First-principles data

We ran EAM (force field) on Cu5Au3 (space group #65) and found that its shear modulus (Hill average) is 25.58 GPa, its Young's modulus (Hill average) is 71.51 GPa, its Poisson's ratio (Hill average) is 0.398, its longitudinal speed of sound in a polycrystal is 3.332 km/s, its transverse speed of sound in a polycrystal is 1.372 km/s and its elastic Debye temperature is 192.3 K. We ran MACE-MPA-0+D3(BJ) (machine-learned potential) on MgCdZnTe3 (space group P1) and found that its formation energy is -0.51 eV/atom. When AlGa4Sb4As (space group #44) is calculated with r2SCAN meta-GGA, the calculated smallest direct gap is 0.603 eV. When Sr6GeO8 (space group #225) is calculated with SevenNet-0+D3(BJ) (machine-learned potential), the Poisson's ratio (Hill average) is 0.259, the longitudinal speed of sound in a polycrystal is 5.829 km/s, the transverse speed of sound in a polycrystal is 3.326 km/s and the elastic Debye temperature is 430.5 K. When Sn3Pb3S4Se2 (space group #156) (under uniaxial strain of +2% in the [0001] direction) is calculated with vdW-DF3-opt2, the calculated smallest direct gap is 0.332 eV. When NiZr3O (space group #63) (biaxially strained by +0.75% in the (010) plane) is calculated with r2SCAN meta-GGA, the calculated band gap is 0.00 eV. When PdAl (space group Pmmn) is calculated with r2SCAN meta-GGA, the lowest optical phonon at the zone centre (negative if imaginary) is 98.31 cm⁻¹. We ran DFT-LDA on ScInCu2O4 (space group #10) and found that its volume is 12.7 Å³/atom. We ran r2SCAN meta-GGA on Ba4SrAu2S4O4 (space group Immm) (remark: doubtful: the cell and its end members may not have kept one structure) and found that its energy of mixing from Ba4SrAu2O8 and Ba4SrAu2S8 in the I4/mmm structure is 121.5 meV/atom. We ran DFT (PBEsol) on FeMgF6 (space group #148) (biaxially strained by +1.6% in the (0001) plane) (remark: without LO-TO splitting) and found that its highest zone-center phonon is 616 cm-1. We ran LDA (VWN) on AgLiPd2Nb2 (space group #38) (lattice parameters set to Zr2Pd2LiAg values) and found that its calculated band gap is 0.00 eV. When Nb3TaCN3 (space group #99) is calculated with HSE06 hybrid DFT, the volume is 10.7 Å³/atom. When Heusler InPd2Sc is calculated with BEEF-vdW, the density of states within about 0.2 eV of the Fermi level is 0.544 states/eV per atom and the mean Fermi velocity is 6.116 10⁵ m/s. When NbLaCa2O6 (space group #146) (biaxially strained by +1% in the (0001) plane) is calculated with r2SCAN meta-GGA, the lowest optical phonon at the zone centre (negative if imaginary) is 131.0 cm⁻¹, the mean electronic relative permittivity is 4.152, the long-wavelength refractive index (mean over directions) is 2.038 and the birefringence (extraordinary less ordinary index) is -0.059. We ran r2SCAN meta-GGA on In3Pd2Ni (space group #164) and found that its density of states within about 0.2 eV of the Fermi level is 0.376 states/eV per atom. We ran WC on SnGaYZn (space group #47) and found that its calculated band gap is 0.00 eV. We ran DFT-LDA on AgTi2ZrN (space group #123) and found that its volume is 14.6 Å³/atom. We ran revTPSS on AlNi2Pd (space group #123) (at 5 GPa) and found that its density of states within about 0.2 eV of the Fermi level is 0.722 states/eV per atom, its mean Fermi velocity is 2.947 10⁵ m/s, its spin polarisation near the Fermi level is -53.91 % and its largest spin moment on one atom is 0.348 μB. We ran DFT (PBEsol) on TaNaCs2Se4 (space group #121) and found that its electron effective mass is 0.75 m_e. When InCd2NaBr6 (space group #146) is calculated with MACE-MPA-0 (machine-learned potential), the formation energy is -1.08 eV/atom. Experimentally, unstrained InNi3 (P63/mmc) has a band gap of 0 eV (a metal, no gap). When L12 InNi3 (under uniaxial strain of +2% in the [110] direction) is calculated with HSE06 hybrid DFT, the calculated band gap is 0.00 eV. We ran DFT (PBEsol) on VSr3AsO8 (space group #160) and found that its lowest optical phonon at the zone centre (negative if imaginary) is -68.44 cm⁻¹, its mean electronic relative permittivity is 3.676, its long-wavelength refractive index (mean over directions) is 1.917 and its birefringence (extraordinary less ordinary index) is 0.015. We ran GW (G0W0 from r2SCAN) on AlSe (space group Pnnm) and found that its calculated band gap is 2.63 eV. We ran evGW0@r2SCAN on HgCu2SiSe2Te2 (space group #5) and found that its calculated band gap is 0.34 eV.